Calculated properties

compound  space group  case  method  result  lab value
Na₄WSe₄S  P2₁/c, #14  -  r2SCAN meta-GGA  atomic volume 27.5 Å³/atom  -
ZrMn₂Ru₃  P3̄m1, #164  (011̄1) surface plane  r2SCAN meta-GGA  work function φ 3.99 eV  -
CaHfSe₃  Pnma, #62  -  r2SCAN meta-GGA  formation energy from the elements -1.78 eV per atom  -
rock-salt magnesium oxide  -  -  r2SCAN0  atomic volume 9.1 Å³/atom  volume 9.34 Å³/atom (296 K, diffraction)